Computed values

According to PBEsol, Mn3BN3 (P4/mmm, No. 123) has a net magnetization of 1.17 Bohr magnetons per atom.
According to PBE, Mn9SrP5 (P63/mmc, No. 194) has a net magnetization of 0.57 Bohr magnetons per atom.
According to r²SCAN, CoAu6Si (P4/mmm) has a net magnetization of 0.00 Bohr magnetons per atom.
According to PBE, Ta4MnS8 (P63/mmc) (+1.2% biaxial strain in the (0001) plane) has a net magnetization of 0.32 Bohr magnetons per atom.
According to LDA, FeSb (Cmcm) has a net magnetization of 0.00 Bohr magnetons per atom.
At the PBEsol level, AlRuCo2 (Fm-3m, No. 225) shows a net magnetization of 1.01 Bohr magnetons per atom.
At the PBE+rVV10L level, CoMnSSe (R3m) shows a net magnetization of 0.27 Bohr magnetons per atom.
At the HSE06 level, CrVSe4 (Imma) (at 2 GPa) (remark: doubtful: the run may have ended in a false, metastable or unconverged electronic or spin state) shows a net magnetization of 0.46 Bohr magnetons per atom.
At the PBE level, VTi3O8 (C222, No. 21) (-3% uniaxial strain along [100], other dimensions held) shows a net magnetization of 0.08 Bohr magnetons per atom.
According to r2SCAN+rVV10, Ru2PbSrO6 (Pmma, No. 51) (Pmma order with 33% unlike pairs) has a net magnetization of 0.40 Bohr magnetons per atom.
According to PBEsol, NiSc5N6 (P-3m1, No. 164) has a net magnetization of 0.08 Bohr magnetons per atom.
At the r²SCAN level, MnNb2Si6 (C222, No. 21) (+3% biaxial strain in the (001) plane) shows a net magnetization of 0.19 Bohr magnetons per atom.
According to r²SCAN, FePd (Pm-3m, No. 221) (remark: not the ground state) has a net magnetization of 1.80 Bohr magnetons per atom. In the lab, FePd (disordered fcc, Fm-3m) shows a saturation moment per atom of 1.5 μB (298 K, atomically disordered).
According to r²SCAN, Pd2NdSi2 (I4/mmm, No. 139) (+0.8% biaxial strain in the (001) plane) has a net magnetization of 0.66 Bohr magnetons per atom.
At the PBEsol level, Al2FeLa3O9 (P4/mmm, No. 123) (-2% uniaxial strain along [001]) shows a net magnetization of 0.16 Bohr magnetons per atom.
According to LDA, CrWAs2Cl2 (P-6m2, No. 187) has a net magnetization of 0.04 Bohr magnetons per atom.
At the SCAN level, hcp Ni (P63/mmc, No. 194) shows a net magnetization of 0.72 Bohr magnetons per atom. In experiments on Ni (Fm-3m), the saturation moment per atom is 0.616 μB (extrapolated to 0 K).
At the PBEsol level, L12 Pt3Fe (remark: not the ground state) shows a net magnetization of 1.02 Bohr magnetons per atom. Experiment gives Fe0.25Pt0.75 (alloy, Fm-3m) a saturation moment per atom of 0.94 μB (4.2 K, magnetization).
At the rSCAN level, B2 ZrCu (+3% biaxial strain in the (111) plane) shows a net magnetization of 0.00 Bohr magnetons per atom.
According to PBE, VTaSe4 (Cmmm) (+1.5% uniaxial strain along [001], other dimensions held) has a net magnetization of 0.29 Bohr magnetons per atom.
According to LDA, PtVSe4 (P2/m, No. 10) has a net magnetization of 0.20 Bohr magnetons per atom.
At the revPBE level, Cu2Ni2Co (I4/mmm, No. 139) shows a net magnetization of 0.55 Bohr magnetons per atom.
At the r2SCAN+rVV10 level, RuMgO3 (R-3, No. 148) shows a net magnetization of 0.40 Bohr magnetons per atom.
At the r²SCAN level, Ba5V3Ni2O15 (P-3m1) shows a net magnetization of 0.12 Bohr magnetons per atom.